Q: What does PBEsol give for Ba4Ta2O9 (P63/m)?
A: The average volume per atom is 17.4 Å³ per atom.
In experiments on it, the volume is 17.83 Å³/atom (diffraction).

Q: What does r2SCAN give for ordered Mo0.5W0.5O3 (P4mm, tetragonal) (biaxial ε_∥ = +2.25%, (001) plane)?
A: The unit-cell parameter a is 5.416 Å, the unit cell dimension c is 3.935 Å, the density ρ is 5.407 g/cm3, the average nearest-neighbor distance ⟨d_NN⟩ is 1.834 Å, the shortest O–neighbor distance in the first coordination shell is 1.714 Å and the longest O bond length in the first coordination shell is 1.931 Å.